According to rev-vdW-DF2, MoSnTe₄ (P6̄m2, hexagonal) (lattice parameters set to MoVTe₄ values) has a theoretical E_gap of 0.0 eV. At the MACE-MPA-0 (machine-learned potential) level, Ga2CO (R-3m) shows a volume per atom of 11 Å^3/atom. At the PBE+D3 level, hcp Mg (P63/mmc) (remark: doubtful) shows an average band velocity magnitude at EF of 9.174 10⁵ m/s. At the MACE-MPA-0 (machine-learned potential) level, Ta2W (Fmmm) shows an enthalpy of formation of 0.0 eV atom⁻¹. According to HSE06@PBE, CaF₄Mg (Cmmm, orthorhombic) (uniaxial strain ε = +2.4% along [100]) has a theoretical lowest direct bandgap of 8.829 eV. According to r²SCAN, GeSi₃ (P3m1, trigonal) ((0001) in-plane biaxial strain of +1.5%) has a me* of 0.28 mₑ. At the PBEsol level, BaS₂Sn (R3̄m, rhombohedral) (lattice parameters set to PbSnS₂ values) shows a C33 of 109.3 GPa, a C44 of 67.79 GPa, a VRH Poisson's ratio of 0.354, a polycrystalline longitudinal sound velocity of 4.847 km/s, a speed of sound (shear waves, polycrystal) of 2.302 km/s and a Debye temperature from elastic wave velocities of 264.8 K. Experiment gives unstrained BaS2Sn (monoclinic, P21/c) a Debye temperature of 198 K (powder, calorimetric, heat capacity). According to rev-vdW-DF2, HfSe₂ (Pa3̄, cubic) has a modulus of rigidity (Hill average) of 33.91 GPa, a VRH-averaged elastic modulus E of 90.34 GPa, an energy difference ΔE with respect to the octahedral 1T phase of 314.8 meV per atom, a VRH Poisson's ratio of 0.332, a polycrystalline longitudinal sound velocity of 4.157 km/s and a speed of sound (shear waves, polycrystal) of 2.085 km/s. At the r²SCAN level, N₃TaW₂ (Cm, monoclinic) shows a mean W-site bond distance (CN = 6) of 2.210 Å. According to r2SCAN+D3(BJ), chalcopyrite GeP₂Zn (I4̄2d, tetragonal) (uniaxial strain ε = +0.5% along [001]) has a me* of 0.36 mₑ. At the PBEsol level, MoO₆W (Pmm2, orthorhombic) (+2% (010) biaxial strain, out-of-plane dimension fixed) shows a direction-averaged in-plane stress σip (positive for tension) of 6.999 GPa. According to PBE, Ge₃VY (Cmmm, orthorhombic) has a volume per atom of 20 Å^3/atom. At the PET-OMat-S (machine-learned potential) level, Fe (Im3̄m, cubic) shows a volume per atom of 11 Å^3/atom. Experimentally, it has a volume of 11.73 Å³/atom (diffraction). At the PBE+D3(BJ) level, Sb₂Te₃ (R3̄m, rhombohedral) ((0001) in-plane biaxial strain of +0.5%) shows an a of 4.296 Å, a lattice constant c of 29.67 Å, a ρ of 6.581 g/cc, an average nearest-neighbor distance ⟨dNN⟩ of 3.040 Å, a shortest Te–neighbor distance in the first coordination shell of 3.012 Å and a d_max from Te to its first coordination shell of 3.155 Å. In experiments on unstrained Sb2Te3 (rhombohedral tetradymite, R-3m), a = 4.256, c = 30.363 Å (300 K, hexagonal setting, powder XRD). In experiments on unstrained Sb2Te3 (rhombohedral, R-3m), the density is 6.52 g/cm³ (298 K). According to PBE, a sheet of TaOBrI has a thickness excluding van der Waals radii of 4.640 Å, an a of 3.889 Å and a lattice parameter b of 7.200 Å. At the PBE level, InAl3P2Sb2 (Pm) (on the lattice of InGa3P2Sb2) shows an average nearest-neighbor distance ⟨dNN⟩ of 2.511 Å and a mean Al-site bond distance (CN = 4) of 2.552 Å. According to PBEsol, Cu3PdN (Pm-3m) has a mean density of states in a window of roughly ±0.2 eV centred on EF of 0.098 states/eV per atom. According to revPBE, β-ClCu ((0001) in-plane biaxial strain of +1%) has a volume per atom of 21 Å^3/atom. In experiments on unstrained ClCu (P63mc), the volume is 21.25 Å³/atom (diffraction). At the r2SCAN+D3(BJ) level, Bi₅Sb₃Se₁₂ (Pm, monoclinic) shows a shortest Se–neighbor distance in the first coordination shell of 2.611 Å and a d_max from Se to its first coordination shell of 3.200 Å. According to r²SCAN, Al₃As₂In₃Sb₄ (P3m1, trigonal) has an enthalpy of formation of -0.3 eV atom⁻¹. At the PBE+D3(BJ) level, AlH₄Na (I4₁/a, tetragonal) shows a theoretical lowest direct bandgap of 4.976 eV. According to PET-OMAD-S (machine-learned potential), TiW (Pm3̄m, cubic) ((001) in-plane biaxial strain of +1%) has a volume per atom of 16 Å^3/atom. At the SCAN level, Ti2MnOs (Fm-3m) shows a net spin moment of 0.1 μB per atom. According to PBE, O₆V₃Y (R3, rhombohedral) has a total density of states (TDOS) at EF of 0.626 states/eV per atom, a spin polarisation near the Fermi level of 100 % and a largest local spin magnetic moment μ_spin of 1.568 μB. According to PBE+U, O₆PbSr₂Ti (I4/m, tetragonal) (remark: doubtful) has a directionally averaged hole effective mass (harmonic mean) of 2.575 mₑ. According to LDA, tungstenite (S₂W) (P6₃/mmc, hexagonal) has a me* of 0.48 mₑ. According to PBEsol, Cr₂Ga (I4/mmm, tetragonal) has an incompressibility of 211 GPa. According to PBEsol, SC16 GaAs (Pa-3) (at 1 GPa) has a volume per atom of 20 Å^3/atom. As measured, GaAs (F-43m) at ambient pressure has a volume of 22.59 Å³/atom (diffraction). At the PBE level, a nanosheet of OPb shows an E_vac − E_CBM of 1.9 eV. At the GFN1-xTB (tight binding) level, PtSe₄Zr (P2/m, monoclinic) (external pressure of 3 GPa) (remark: doubtful: it relaxed to a cell whose proportions differ from the given one's by over 8%) shows a theoretical E_gap of 0.0 eV. At the AM05 level, O₆Si₂Sn (C222, orthorhombic) (remark: doubtful: it includes the strain energy of another functional's geometry) shows an enthalpy of formation of -2.1 eV atom⁻¹. According to PET-MAD-S 1.6 (machine-learned potential), Hg2O (Pn-3m) has a volume per atom of 22 Å^3/atom.